Calculated properties

Formula & Space group & Case & expt. & Theory & Remark & Result \\
\hline
GeO$_2$ & Pa-3 & - & GeO2 (P42/mnm): volume = 9.23 Å³/atom (diffraction) & LDA & - & V/N 9 Å³ per atom \\
C3H6NSb & C2/c & - & - & HSE06+D3(BJ) & - & calculated direct gap E$_g$,dir 4.495 eV \\
Gd$_4$Rb$_3$CsO$_8$ & R-3m & - & - & HSE06 & - & V/N 18 Å³ per atom \\
zinc-blende CdSe & F-43m & biaxially strained by +2.4% in the (110) plane, cell otherwise fixed & unstrained CdSe (sphalerite, F-43m): band gap = 1.7 eV (300 K, direct) & AM05 & - & calculated direct gap E$_g$,dir 0.397 eV \\
C$_2$H$_4$N$_2$NiO$_4$ & P2$_1$/c & - & - & HSE06 & not the ground state & hole conductivity effective mass (directional harmonic mean) 4.474 m0; maximum local spin moment 1.752 Bohr magnetons \\
ScB$_{12}$ & Fm-3m & - & volume = 7.80 Å³/atom (diffraction) & r2SCAN & - & V/N 8 Å³ per atom \\
GeBiSbTe4 & No. 8 & - & GeBiSbTe4 (trigonal, R-3m): band gap = 0.2 eV & HSE06 & - & calculated band-gap energy 0.5 eV \\
La2YAu3O6 & C2/m & - & - & BLYP & doubtful & m$_e$* 0.44 m0 \\
SnGaLaCa & Amm2 & - & - & r2SCAN+SOC & - & DOS within ~0.2 eV of E$_F$ 0.448 states/eV per atom; ⟨v$_F$⟩ 3.280 10⁵ m/s \\
PdSr$_3$Ba & I4mm & - & - & WC & - & DOS within ~0.2 eV of E$_F$ 0.623 states/eV per atom \\
AuCoTaMg & P4mm & - & - & PBEsol & - & calculated band-gap energy 0.0 eV \\
TiV2Fe & Immm & - & - & r2SCAN & - & polycrystalline shear wave velocity 3.732 km/s; θ$_D$^el 528.0 K \\
GaScB$_2$O$_6$ & R-3 & cell parameters taken from LuScB$_2$O$_6$ & - & r2SCAN & doubtful & hole conductivity effective mass (directional harmonic mean) 2.201 m0 \\
ZrTiCN & P4mm & - & - & PBEsol+DMFT & - & maximum dynamically screened moment of a d shell in the paramagnetic state 0.074 Bohr magnetons; highest instantaneous on-site magnetic moment of the d electrons 1.493 Bohr magnetons; ratio of the quasiparticle effective mass to the band mass 1.105 \\
CdGePAs & Pc & - & - & PBEsol & - & relative energy vs. Cc ordering 1.674 meV per atom \\
WZr$_2$Si$_2$ & P4/mbm & biaxially strained by +2.4% in the (001) plane, cell otherwise fixed & - & r2SCAN & - & R at 589 nm 50.86 %; 589 nm refractive index 3.510; extinction coefficient at 589 nm 2.869; 193 nm refractive index 2.286; extinction coefficient at 193 nm 2.480 \\
Ba2SrPbS4 & P2/m & on the lattice of Ba2SrCaS4 & - & PBEsol & - & bulk elastic modulus 58 GPa \\
Ni$_5$Pt$_2$Ru$_2$ & C2/m & - & - & PBEsol & - & DOS within ~0.2 eV of E$_F$ 1.664 states/eV per atom; degree of spin polarisation around E$_F$ -11.60 %; maximum local spin moment 0.355 Bohr magnetons \\
FeMnLa$_2$O$_6$ & R-3 & - & - & r2SCAN & - & DOS within ~0.2 eV of E$_F$ 0.194 states/eV per atom; degree of spin polarisation around E$_F$ -51.80 %; maximum local spin moment 3.516 Bohr magnetons \\
AlB2-type WB$_2$ & P6/mmm & - & volume = 8.03 Å³/atom (diffraction) & HSE06 & - & V/N 9 Å³ per atom \\
SrGe$_2$I$_6$ & C2/m & (001) in-plane biaxial strain of +2% & - & rev-vdW-DF2 & - & calculated band-gap energy 2.2 eV \\
Co$_6$Ta$_2$B & Fm-3m & magnetic ordering: ferromagnetic & - & MS-B86bl & - & V/N 11 Å³ per atom \\
Na$_9$NTe$_3$ & Pm-3m & - & - & PBEsol & - & ΔH$_f$ -0.6 eV/atom \\
willemite-II Si$_3$N$_4$ & - & - & Si3N4 (amorphous): electron mass = 0.5 m_e (film, approximate value) & PBEsol & - & m$_e$* 0.60 m0 \\
Ga$_2$Cu$_2$YBa & P-3m1 & - & - & vdW-DF-cx & - & DOS within ~0.2 eV of E$_F$ 0.719 states/eV per atom \\
NiAuAgIn2 & P3m1 & -2% uniaxial strain along [11-20] & - & r2SCAN & - & DOS within ~0.2 eV of E$_F$ 0.454 states/eV per atom; elastic strain energy 0.737 meV per atom; longitudinal stress in uniaxial tension (+) or compression (−) -0.354 GPa \\
CoPd3Pt3 & R3m & - & - & EAM (force field) & - & bulk elastic modulus 250 GPa \\
CrZn$_2$S$_4$ & I-42m & - & - & rev-vdW-DF2 & - & magnetization M 0.3 μB per atom \\
Au$_2$Ca$_2$STeF$_2$ & P4mm & - & - & rev-vdW-DF2 & doubtful: the gap is so narrow that the bands may be crossed or inverted & calculated band-gap energy 0.0 eV \\
Ga$_2$InSe$_4$ & P-42m & (100) in-plane biaxial strain of -1.2% & - & BEEF-vdW & - & calculated band-gap energy 0.0 eV \\
C$_4$H$_5$N$_2$O$_3$P & P2$_1$/c & P = 2 GPa & - & LDA & doubtful & hole conductivity effective mass (directional harmonic mean) 2.486 m0 \\
InScCl6 & C2 & - & - & LDA & - & V/N 24 Å³ per atom \\